Within r2SCAN+U, Ag2BiNi2V3O12 [I41/acd] is found to have a volume of 12.1 Å³/atom. Within r2SCAN, Ca6Pd3PtO12 [P-1] is found to have a volume of 12.7 Å³/atom. Experiment gives AlN (P63mc) a volume of 10.43 Å³/atom (diffraction). AlN [No. 31] was studied in r2SCAN, where its volume equals 10.5 Å³/atom. Within r2SCAN, BaRe2O8 [Fddd] is found to have a volume of 16.4 Å³/atom.